Calculated properties

[PET-OMAD-S (machine-learned potential)] TiRh (P4/mmm), -2% biaxial strain in the (110) plane: volume = 14.2 Å³/atom; vs measured: unstrained TiRh (P4/mmm): volume 14.60 Å³/atom (diffraction)